Calculated properties

When ordered Mg₀.₅Hg₀.₅Se₀.₅Te₀.₅ (P3m1, No. 156) is calculated with HSE, the calculated smallest direct gap is 0.530 eV and the hole mass (harmonic mean over directions) is 0.222 m_e.

We ran rVV10 on Br₆ThZn (C2/m, No. 12) and found that its bulk modulus is 21 GPa.

We ran SevenNet-0 (machine-learned potential) on Ti2NbRuAl4 (Pmmm) (remark: doubtful: it relaxed to a cell whose proportions differ from the given one's by over 8%) and found that its bulk modulus is 144 GPa.

We ran HSE on Cu2HgGeSTe2Se (Cm) (remark: doubtful) and found that its calculated smallest direct gap is 0.509 eV.

When PbO2 (C2/m) (at 3 GPa) is calculated with r²SCAN (remark: without LO-TO splitting), the top optical phonon is 657 cm⁻¹. As measured, PbO2 (P42/mnm) at ambient pressure has a highest zone-centre phonon of 653 cm⁻¹ (Raman).

When HgTe₃Zn₂ (C222₁, No. 20) is calculated with LDA (remark: doubtful: it includes the strain energy of another functional's geometry), the energy of formation is -0.17 eV per atom.

When GePtSrZn₂ (I4mm, No. 107) is calculated with r²SCAN, the volume is 19.9 Å³ per atom.

When Al₂S₄Sr (I422, No. 97) (+1.6% biaxial strain in the (110) plane) is calculated with DSH, the calculated band gap is 5.79 eV.